{"compound": "Mn2LaGe2N", "space_group": "Cmmm", "system": "+2% biaxial strain in the (001) plane", "method": "HSE03", "calculated band gap [eV]": 0.00}
{"compound": "half-Heusler BiRhZr", "system": "-2% biaxial strain in the (001) plane", "method": "r2SCAN", "energy relative to the unstrained cell [meV/atom]": 12.69, "mean in-plane stress, positive in tension [GPa]": -4.729}
{"compound": "RhInNa2Cl6", "space_group": "R3", "system": "on the lattice of Na2LiRhCl6", "method": "mBEEF", "calculated band gap [eV]": 1.81}
{"compound": "Al2PdAg", "space_group": "Fm-3m", "method": "revTPSS", "volume [Å³/atom]": 14.9}
{"compound": "InNb3", "space_group": "P4/mmm", "method": "PBEsol+DMFT", "calculated band gap [eV]": 0.00, "observed": "InNb3 (Pm-3n): band gap 0 eV (a metal, no gap)"}
{"compound": "CuCo2Nb3", "space_group": "P-3m1", "system": "-1% uniaxial strain along [11-20]", "method": "HISS", "calculated band gap [eV]": 0.00}
{"compound": "Sn2Au", "space_group": "R-3m", "method": "LDA", "energy of formation [eV/atom]": -0.14, "observed": "Sn2Au (ε, Pbca): formation enthalpy -42.43 kJ/mol (273 K)"}
{"compound": "Pt3Nb", "space_group": "Fmmm", "method": "r2SCAN", "calculated band gap [eV]": 0.00}
{"compound": "AuRbS", "space_group": "P-6m2", "system": "on the lattice of RbAgS", "method": "HSE06", "density of states within about 0.2 eV of the Fermi level [states/eV per atom]": 0.040}
{"compound": "NiPtSn2", "space_group": "P-3m1", "method": "HSE06", "density of states within about 0.2 eV of the Fermi level [states/eV per atom]": 0.334, "mean Fermi velocity [10⁵ m/s]": 10.97, "shear modulus (Hill average) [GPa]": 50.97, "Young's modulus (Hill average) [GPa]": 135.7, "elastic constant C11 [GPa]": 177.8, "elastic constant C12 [GPa]": 118.5}
{"compound": "NaC2Se2", "space_group": "C2/m", "method": "HSE06", "calculated smallest direct gap [eV]": 1.608}
{"compound": "calcium fluoride", "space_group": "Fm-3m", "system": "+2% uniaxial strain along [110], other dimensions held", "method": "r2SCAN", "calculated smallest direct gap [eV]": 8.123, "observed": "unstrained CaF2 (Fm-3m): smallest direct gap 12.1 eV (far-UV reflectance)"}